With PET-OMAD-S (machine-learned potential), we obtain for AuInSn (F-43m) a mean atomic volume of 24.0 Å³/atom.
Calculations on B2Cl3I3 (P-6) (at 1.5 GPa) with rVV10 yield a mean atomic volume of 29.6 Å³/atom.
Calculations on BiSbSTe2 (C2/m) with SevenNet-0+D3(BJ) (machine-learned potential) yield a mean atomic volume of 30.1 Å³/atom.
Calculations on In4Sb3Bi (P-43m) (+4.5% biaxial strain in the (001) plane) with BEEF-vdW yield a mean atomic volume of 40.0 Å³/atom.
With MACE-MPA-0 (machine-learned potential), we obtain for Co2AlSi (Fm-3m) a mean atomic volume of 10.8 Å³/atom.
Calculations on Nb6TaZn (I4/mmm) with HSEsol yield a mean atomic volume of 17.2 Å³/atom.
With DFT-PBEsol, we obtain for CaAg5Ga (I-4m2) a mean atomic volume of 18.5 Å³/atom.
Calculations on Rb2Na4Ag2S3O (Pm) with DFT-r2SCAN yield a mean atomic volume of 26.4 Å³/atom.
With DFT-r2SCAN, we obtain for CdO (Cmc21) a mean atomic volume of 16.5 Å³/atom. As measured, CdO (Fm-3m) has a volume of 12.95 Å³/atom (diffraction).
With DFT-HSE06, we obtain for Sr2CrNbO6 (C2/m) (+3% uniaxial strain along [010]) (remark: not the ground state) a mean atomic volume of 12.4 Å³/atom.
Calculations on K2ThI6 (P-31m) with r²SCAN+D3(BJ) yield a mean atomic volume of 48.6 Å³/atom.
With DFT-HSE06, we obtain for lutetium monotelluride (P4/nmm) a mean atomic volume of 27.2 Å³/atom. Measurements on LuTe (Fm-3m) find a volume of 26.48 Å³/atom (diffraction).
With DFT-HSE06, we obtain for In4GaP4As (I-4m2) (at 2 GPa) a mean atomic volume of 24.4 Å³/atom.
Calculations on Ga2AlP2As (Imm2) (+3% biaxial strain in the (010) plane) with DFT-r2SCAN yield a mean atomic volume of 22.1 Å³/atom.
With WC, we obtain for KNa2AuO2 (Pnnm) a mean atomic volume of 17.9 Å³/atom. In the lab, KNa2AuO2 (Pnnm) shows a volume of 18.71 Å³/atom (diffraction).
With DFT-r2SCAN, we obtain for Sr2AlO3H (I4mm) (+3% biaxial strain in the (110) plane) a mean atomic volume of 13.6 Å³/atom.